Calculations on Au3AgBi2In2 (space group Pmm2) with DFT (PBEsol) yield a crystallographic density D_x of 12.74 g/cm3 and a nearest-neighbor distance averaged over all atoms of 2.949 Å. With hybrid DFT (HSE06), we obtain for TlCuTiS3 (space group P2_1/m) a crystallographic density D_x of 5.492 g/cm3, a nearest-neighbor distance averaged over all atoms of 2.472 Å, an a-axis length of 8.178 Å, a b of 3.599 Å, a unit-cell parameter c of 9.195 Å and an angle β between the conventional lattice vectors a and c of 113.0 °. With r2SCAN+D3(BJ), we obtain for WTa2S2Se4 (space group P3m1) a crystallographic density D_x of 8.028 g/cm3, a nearest-neighbor distance averaged over all atoms of 2.531 Å, an a-axis length of 3.352 Å, a unit-cell parameter c of 19.67 Å and an average of the 6 shortest interatomic distances from the Ta site of 2.571 Å. Calculations on As3Cl14Br (space group I4/m) with hybrid DFT (HSE06) yield a crystallographic density D_x of 2.475 g/cm3, a nearest-neighbor distance averaged over all atoms of 2.227 Å, an a-axis length of 9.189 Å, a unit-cell parameter c of 12.72 Å and a mean radius of the first coordination shell around the arsenic site of 2.153 Å. Calculations on Ta2Pd3Au4 (space group C2/m) with DFT (r2SCAN) yield a crystallographic density D_x of 16.61 g/cm3, a nearest-neighbor distance averaged over all atoms of 2.778 Å, an a-axis length of 9.127 Å, a b of 3.938 Å, a unit-cell parameter c of 8.614 Å and an angle β between the conventional lattice vectors a and c of 108.5 °. With DFT (r2SCAN), we obtain for Sb2Ga3P4As (space group R3m) a crystallographic density D_x of 4.427 g/cm3, a nearest-neighbor distance averaged over all atoms of 2.455 Å, an a-axis length of 3.855 Å, a unit-cell parameter c of 56.97 Å and an average of the 4 shortest interatomic distances from the Sb site of 2.807 Å. With DFT (r2SCAN), we obtain for Sr2MgPb3 (space group Cm) a crystallographic density D_x of 6.984 g/cm3, a nearest-neighbor distance averaged over all atoms of 3.143 Å, an a-axis length of 12.09 Å, a b of 4.929 Å, a unit-cell parameter c of 8.099 Å and an angle β between the conventional lattice vectors a and c of 126.0 °. With DFT (r2SCAN), we obtain for La2InTe (space group Pmmm) a crystallographic density D_x of 6.181 g/cm3, a nearest-neighbor distance averaged over all atoms of 3.272 Å, an a-axis length of 4.429 Å, a b of 4.818 Å, a unit-cell parameter c of 6.550 Å and a minimum In–neighbor distance d_min of 3.272 Å. With DFT (r2SCAN), we obtain for RuSi3O8 (space group Immm) a crystallographic density D_x of 5.085 g/cm3, a nearest-neighbor distance averaged over all atoms of 1.790 Å, an a-axis length of 5.603 Å, a b of 5.976 Å, a unit-cell parameter c of 6.112 Å and an average of the 6 shortest interatomic distances from the Si site of 1.800 Å. Calculations on Lu2CuO4 (space group I4/mmm) with DFT (PBEsol) yield a crystallographic density D_x of 9.734 g/cm3, a nearest-neighbor distance averaged over all atoms of 2.068 Å, an a-axis length of 3.791 Å, a unit-cell parameter c of 11.34 Å and an average of the 4 shortest interatomic distances from the Lu site of 2.197 Å. Calculations on Ru6Ge2Si (space group P-62m) with DFT (PBEsol) yield a crystallographic density D_x of 10.77 g/cm3, a nearest-neighbor distance averaged over all atoms of 2.519 Å, an a-axis length of 7.082 Å, a unit-cell parameter c of 2.768 Å and a mean radius of the first coordination shell around the ruthenium site of 2.695 Å. With DFT (r2SCAN), we obtain for PtZn7Cd (space group Fmm2) a crystallographic density D_x of 9.562 g/cm3, a nearest-neighbor distance averaged over all atoms of 2.660 Å, an a-axis length of 3.859 Å, a b of 11.74 Å, a unit-cell parameter c of 11.73 Å and an average of the 12 shortest interatomic distances from the Cd site of 2.812 Å. Calculations on Pt3Ni3Mg2 (space group Pmmm) with DFT (r2SCAN) yield a crystallographic density D_x of 12.35 g/cm3, a nearest-neighbor distance averaged over all atoms of 2.634 Å, an a-axis length of 3.851 Å, a b of 3.884 Å, a unit-cell parameter c of 7.279 Å and an average of the 12 shortest interatomic distances from the Mg site of 2.682 Å. Calculations on Pb3Ge12Si (space group R3m) with DFT (r2SCAN) yield a crystallographic density D_x of 6.095 g/cm3, a nearest-neighbor distance averaged over all atoms of 2.509 Å, an a-axis length of 4.171 Å, a unit-cell parameter c of 82.52 Å and an average of the 4 shortest interatomic distances from the Pb site of 2.662 Å. Calculations on Nb3Se2Te4 (space group P-6m2) with r2SCAN+rVV10 yield a crystallographic density D_x of 6.607 g/cm3, a nearest-neighbor distance averaged over all atoms of 2.739 Å, an a-axis length of 3.603 Å, a unit-cell parameter c of 21.18 Å and an average of the 6 shortest interatomic distances from the Nb site of 2.739 Å. With DFT (r2SCAN), we obtain for V2Pd3Pt3 (space group Pmmm) a crystallographic density D_x of 14.35 g/cm3, a nearest-neighbor distance averaged over all atoms of 2.726 Å, an a-axis length of 3.844 Å, a b of 3.867 Å, a unit-cell parameter c of 7.836 Å and an average of the 12 shortest interatomic distances from the V site of 2.741 Å. With DFT (r2SCAN), we obtain for In3Ga2As5 (space group I-4m2) a crystallographic density D_x of 5.457 g/cm3, a nearest-neighbor distance averaged over all atoms of 2.544 Å, an a-axis length of 4.187 Å, a unit-cell parameter c of 29.80 Å and an average of the 4 shortest interatomic distances from the As site of 2.571 Å. With hybrid DFT (HSE06), we obtain for Ba2BiH (space group P4/nmm) a crystallographic density D_x of 6.067 g/cm3, a nearest-neighbor distance averaged over all atoms of 2.890 Å, an a-axis length of 5.196 Å, a unit-cell parameter c of 9.825 Å and an average of the 14 shortest interatomic distances from the Bi site of 3.829 Å. With DFT (PBEsol), we obtain for SrMnSeO6 (space group P312) a crystallographic density D_x of 4.683 g/cm3, a nearest-neighbor distance averaged over all atoms of 1.901 Å, an a-axis length of 4.913 Å, a unit-cell parameter c of 5.386 Å and an average of the 6 shortest interatomic distances from the Se site of 1.818 Å. With rev-vdW-DF2, we obtain for TiSn3Se8 (space group P-3m1) a crystallographic density D_x of 5.690 g/cm3, a nearest-neighbor distance averaged over all atoms of 2.698 Å, an a-axis length of 3.791 Å, a unit-cell parameter c of 24.29 Å and an average of the 6 shortest interatomic distances from the Ti site of 2.616 Å. With DFT (PBEsol), we obtain for dicesium uranyl tetrachloride (space group C2/m) a crystallographic density D_x of 4.366 g/cm3, a nearest-neighbor distance averaged over all atoms of 2.493 Å, an a-axis length of 11.87 Å, a b of 7.606 Å, a unit-cell parameter c of 5.814 Å and an angle β between the conventional lattice vectors a and c of 101.0 °. Measurements on it find a = 11.829, b = 7.648, c = 5.781 Å (single crystal, 100 K, single-crystal X-ray diffraction, on the paper's own axes). Calculations on W2CoNi2Si4 (space group P3m1) with DFT (r2SCAN) yield a crystallographic density D_x of 8.725 g/cm3, a nearest-neighbor distance averaged over all atoms of 2.335 Å, an a-axis length of 3.716 Å, a unit-cell parameter c of 10.45 Å and an average of the 7 shortest interatomic distances from the W site of 2.556 Å. With DFT (PBEsol), we obtain for Cu3CoPtNi (space group P4mm) a crystallographic density D_x of 11.78 g/cm3, a nearest-neighbor distance averaged over all atoms of 2.496 Å, an a-axis length of 2.623 Å, a unit-cell parameter c of 10.32 Å and an average of the 12 shortest interatomic distances from the Cu site of 2.561 Å. Calculations on CuOF (space group C2/m) with DFT (r2SCAN) (remark: doubtful) yield a crystallographic density D_x of 4.568 g/cm3, a nearest-neighbor distance averaged over all atoms of 1.709 Å, an a-axis length of 4.263 Å, a b of 4.980 Å, a unit-cell parameter c of 6.933 Å and an angle β between the conventional lattice vectors a and c of 103.2 °.